LDA run on cubic WNb [Pm-3m, no. 221], at p = 4 GPa (remark: without LO-TO splitting) finished: top optical phonon = 244 cm-1
GGA-PBEsol run on tetragonal Li2PtF6 [P4_2/mnm, no. 136], ε_biax = +1% in the (001) plane finished: volume = 11.1 Å³/atom; vs expt.: unstrained Li2PtF6 (P42/mnm): volume = 10.93 Å³/atom (150 K, diffraction)
GGA-PBEsol run on CrSi [P213], +2% biaxial strain in the (001) plane finished: density = 5.474 g/cm³, mean distance to the nearest neighbour = 2.309 Å, shortest distance from Cr to its first shell of neighbours = 2.309 Å, longest distance from Cr to its first shell of neighbours = 2.851 Å, strain normal to the (001) plane = -1.202 %; vs expt.: unstrained CrSi (B20, P213): density = 5.38 g/cm³
GGA-PBE run on orthorhombic Pd3Nb2S8 [Pbam, no. 55] finished: hole mass (harmonic mean over directions) = 0.834 m_e
PET-MAD-S 1.6 (machine-learned potential) run on monoclinic HfNb3Si4 [Pm, no. 6] (remark: without LO-TO splitting) finished: top optical phonon = 454 cm-1
GGA-PBE run on WMo3Te8 [Pm] finished: density of states within about 0.4 eV of the Fermi level = 0.354 states/eV per atom
PET-OMat-S (machine-learned potential) run on orthorhombic Hf2ZrTiO8 [Cmmm, no. 65], ε_biax = -2.4% in the (010) plane finished: volume = 11.8 Å³/atom
GGA-PBEsol run on orthorhombic RhCo11 [Pmm2, no. 25], ε_biax = +1.5% in the (100) plane finished: net moment = 1.52 μB/atom
r²SCAN run on monoclinic SnGe5N8 [Pm, no. 6], ε_biax = -3.6% in the (001) plane finished: longest distance from Sn to its first shell of neighbours = 2.026 Å, strain normal to the (001) plane = 2.518 %
GGA-PBEsol run on In2TeS [P4/mbm] finished: energy of formation = -0.34 eV/atom
GGA-PBE run on orthorhombic HfNb2TaSi4 [Pmm2, no. 25] finished: energy of formation = -0.34 eV/atom
GGA-PBEsol run on trigonal Mn2NiO3 [P-3m1, no. 164] (remark: doubtful) finished: energy of formation = -1.00 eV/atom
GGA-PBE run on tetragonal AgZr2 [I4/mmm, no. 139] finished: volume = 21.5 Å³/atom; vs expt.: volume = 21.08 Å³/atom (diffraction)
GLLB-SC run on HfSi4C5 [I-4] finished: hole mass (harmonic mean over directions) = 1.436 m_e
PET-OMAD-S (machine-learned potential) run on cubic CsPbBr3 [Pm-3m] finished: volume = 40.5 Å³/atom; vs expt.: volume = 40.45 Å³/atom (diffraction)
GGA-PBEsol run on monoclinic Al6P5As [Pm, no. 6] finished: mean electron mass = 0.31 m_e